compound	space group	system	theory	remark	result	observed
ordered PtGe0.4Si0.6	P4/mmm, tetragonal	-	PBEsol	-	volume 15.0 Å³/atom	-
Sc2Ni12P7	P-6, hexagonal	-	PBE	-	volume 11.9 Å³/atom	volume 12.20 Å³/atom (295 K, diffraction)
half-Heusler MgCuSb	-	-	PET-OMat-S (machine-learned potential)	-	bulk modulus 67 GPa	-
tantala (Ta2O5)	C2/m, monoclinic	starting from the C2/m structure	MS2	doubtful: it includes the strain energy of another functional's geometry	formation energy -2.75 eV/atom	Ta2O5 (phase not stated): formation enthalpy -2062 kJ/mol
CrMn2GaN	P4/mmm, tetragonal	-	LDA	-	density of states within about 0.2 eV of the Fermi level 0.959 states/eV per atom; spin polarisation near the Fermi level 4.73 %; largest spin moment on one atom 1.036 μB	-
3C-silicon carbide	-	-	LDA	-	volume 10.2 Å³/atom	volume 10.35 Å³/atom (diffraction)
LiNa2CuSe2	P-6m2	-1% biaxial strain in the (0001) plane	SevenNet-l3i5 (machine-learned potential)	-	energy relative to the unstrained cell 1.547 meV/atom; mean in-plane stress, positive in tension -1.253 GPa	-
LiCuO	Cmme	-	PBE	-	elastic Debye temperature 235.9 K	-
CsRbAgInF6	F-43m	-	PBE	-	electron effective mass 0.44 m_e	-
Sn3STe2	P-3m1	-	SevenNet-l3i5 (machine-learned potential)	without LO-TO splitting	highest zone-center phonon 173 cm-1	-
CoCu2Ni	Cm, monoclinic	using the CoPt2Ni cell parameters	PBEsol	-	magnetic moment 0.57 μB/atom	-
Zr2WAlN4	Cm	-	PBEsol	doubtful: the average over energy may be far from the value at the Fermi level itself, and can even change the other way	density of states within about 0.2 eV of the Fermi level 0.297 states/eV per atom	-
FeCoPdCu	Pmmm, orthorhombic	biaxial ε∥ = -3%, (001) plane	PBE	-	magnetic moment 1.21 μB/atom	-
InAlS3	R32, rhombohedral	-	LDA	-	electron effective mass 0.13 m_e	-
GeCSi2O8	P3, trigonal	-	PBE	-	electron effective mass 0.82 m_e	-
SrZn2Ge2	I4/mmm	+2% biaxial strain in the (001) plane, other dimensions held	PBE	-	density of states within about 0.2 eV of the Fermi level 0.244 states/eV per atom; energy relative to the unstrained cell 5.915 meV/atom; mean in-plane stress, positive in tension 2.213 GPa	-
Zr2SiN3	P-3m1, trigonal	-	r2SCAN	doubtful: the average over energy may be far from the value at the Fermi level itself, and can even change the other way	density of states within about 0.2 eV of the Fermi level 0.357 states/eV per atom	-
BaPbW2O8	I-4, tetragonal	-	PBEsol	-	density 7.388 g/cm³; mean distance to the nearest neighbour 1.941 Å; lattice constant a 5.556 Å; lattice constant c 12.23 Å; mean distance from the Pb site to its 8 nearest neighbours 2.648 Å	-
Mn2Ti2Sb2O11	C2/m, monoclinic	-	r2SCAN	-	magnetic moment 0.35 μB/atom	-
cubic perovskite SrNbO3	Pm-3m	+1% biaxial strain in the (001) plane, other dimensions held	LDA+SOC	-	density of states within about 0.2 eV of the Fermi level 0.255 states/eV per atom	-
Sn2SO5	C2/m, monoclinic	-	PBEsol	-	formation energy -1.44 eV/atom	-
Zr2HfO6	I4/mmm	at 1.5 GPa	HSE06@PBE	-	calculated smallest direct gap 5.564 eV	-
ordered Cd0.75Hg0.25S0.75Se0.25	Pm, monoclinic	-	PBE+D3	-	volume 26.3 Å³/atom	-
R8 silicon	R-3, rhombohedral	-	PBE	doubtful	elastic Debye temperature 620.2 K	Si (Fd-3m): Debye temperature 658 K (value at 0 K)
Fe2Co4InSi	R-3m, rhombohedral	-	PBE	doubtful	density of states within about 0.2 eV of the Fermi level 0.508 states/eV per atom; spin polarisation near the Fermi level -22.78 %	-
hafnium diselenide (HfSe2)	-	ultrathin sheet, using the TiSe2 cell parameters	HSEsol	-	calculated band gap 0.41 eV	-
Mn2HgSn	Pmmm	-	PBE	not the ground state	density of states within about 0.2 eV of the Fermi level 0.797 states/eV per atom; mean Fermi velocity 3.326 10⁵ m/s; spin polarisation near the Fermi level -43.73 %; largest spin moment on one atom 3.498 μB	-
CuGaSTe	R3m, rhombohedral	-2% strain applied along the [0001] axis	PBEsol	without LO-TO splitting	highest zone-center phonon 390 cm-1	-
Ga6N5P	Cm	-	PBEsol	-	shortest distance from P to its first shell of neighbours 2.219 Å; longest distance from P to its first shell of neighbours 2.262 Å	-
ordered CuIn0.5Ga0.5O2	P-3m1, trigonal	-	PBEsol+U	doubtful	hole mass (harmonic mean over directions) 2.085 m_e	-
Ge3SiO8	C2/m	-	PBEsol	-	volume 9.0 Å³/atom	-
NaLaVO4	I4mm	+1.8% shear strain between [001] and [100]	vdW-DF-C09	-	magnetic moment 0.11 μB/atom	-